Calculated properties

GGA-PBEsol run on CdSnS2 in C2/m, #12, keeping the PbSnS2 lattice (remark: without LO-TO splitting) finished: maximum zone-center phonon frequency (no LO-TO splitting) = 212 cm^-1
r²SCAN run on LiCu2AsS4 in I-42m, #121 finished: crystal density = 3.722 g/cm^3, average nearest-neighbor distance = 2.265 Å, unit cell dimension a = 5.449 Å, c-axis lattice parameter = 10.14 Å, average nearest-neighbor distance at the 4-coordinate As site = 2.222 Å
LDA run on 1T-HfS2 in P-3m1, #164 finished: V/N = 20.7 Å^3/atom
GGA-PBEsol run on FrNiH in Cmcm, #63, keeping the FrPdH lattice finished: lowest optical-branch frequency at the BZ center (negative for an imaginary mode) = 18.41 cm^-1
r²SCAN run on Tl2SnPbS3 in Cm, #8 finished: average bond length from Pb to its 5 closest atoms = 2.925 Å, average bond length from Sn to its 5 closest atoms = 2.851 Å
PET-MAD-S 1.6 (machine-learned potential) run on chalcopyrite AgInTe2, at 1.5 GPa finished: V/N = 32.9 Å^3/atom [experiment: AgInTe2 (I-42d) at ambient pressure: volume = 33.02 Å³/atom (diffraction)]
optB88-vdW run on ZnLuGaSe2STe in P1, #1 (remark: doubtful) finished: m_h* (harmonic average over directions) = 0.514 m_0
HISS+SOC run on Hf4BN in Cmmm, #65 finished: calculated bandgap energy = 0.00 eV
MS1 run on WIn2BiO8 in Cmmm, #65 finished: V/N = 13.2 Å^3/atom
BLYP run on La2Ag in I4/mmm finished: calculated bandgap energy = 0.00 eV
r²SCAN run on MoRu3 in Pmmn finished: D(E) averaged from about 0.2 eV below to about 0.2 eV above E_F = 0.940 states/eV per atom, relative energy E_rel (reference: P63/mmc structure) = 18.80 meV per atom
SOGGA run on Zr5Te in C2/m, #12 (remark: doubtful: it relaxed to a cell whose proportions differ from the given one's by over 8%) finished: D(E) averaged from about 0.2 eV below to about 0.2 eV above E_F = 1.128 states/eV per atom
GGA-PBEsol run on ZrVC in P2_1/m, #11 finished: D(E) averaged from about 0.2 eV below to about 0.2 eV above E_F = 0.831 states/eV per atom, intraband plasma frequency ω_p (isotropic average) = 3.222 eV, ρ_0λ averaged over transport directions = 12.41 10⁻¹⁶ Ω m²
GAM run on Ba2PSbO6 in Fm-3m, #225 finished: lowest optical-branch frequency at the BZ center (negative for an imaginary mode) = -215.0 cm^-1, direction-averaged optical dielectric constant = 5.651, long-wavelength refractive index n_∞ averaged over polarisation directions = 2.377, linear birefringence (e-ray index minus o-ray index) = 0.000
PET-OMat-S+D3(BJ) (machine-learned potential) run on ScAl2N3 in Imm2, #44 finished: E_f = -1.54 eV/atom
LDA run on LiBaScAs2 in I-4m2 finished: V/N = 23.7 Å^3/atom
r²SCAN run on CaAl2Cu4 in I4/mmm finished: electrical resistivity at 300 K = 9.5 uOhm cm
GGA-PBEsol run on SrMgHfPt2 in I-4m2, #119 finished: C33 = 148.8 GPa, C44 = 25.01 GPa, intraband plasma frequency ω_p (isotropic average) = 3.511 eV, ħω_p,ab = 3.689 eV, c-axis Drude plasma frequency = 3.124 eV, ρ_0λ averaged over transport directions = 17.25 10⁻¹⁶ Ω m²
r²SCAN run on Sr2Au4ZnAgAl4 in C2/m, at 1 GPa finished: D(E) averaged from about 0.4 eV below to about 0.4 eV above E_F = 0.301 states/eV per atom
r²SCAN run on Co3Ni in Pm-3m, at 6 GPa (remark: without LO-TO splitting) finished: maximum zone-center phonon frequency (no LO-TO splitting) = 275 cm^-1
SCAN0 run on ZnAl2O4 spinel in Fd-3m, #227, (110) plane strained biaxially by -3%, remaining dimensions unchanged finished: calculated bandgap energy = 7.53 eV
HSE run on Cs3K3TeS2Se3 in R3, #146 finished: crystal density = 3.192 g/cm^3, average nearest-neighbor distance = 2.905 Å, unit cell dimension a = 9.322 Å, c-axis lattice parameter = 19.59 Å, average bond length from Cs to its 12 closest atoms = 4.128 Å
AM05 run on LiAgS in F-43m, #216 finished: average electron effective mass = 0.12 m_0
HISS run on YRe2Ga2C in P4/mmm, on the lattice of YMn2Ga2C finished: calculated bandgap energy = 0.00 eV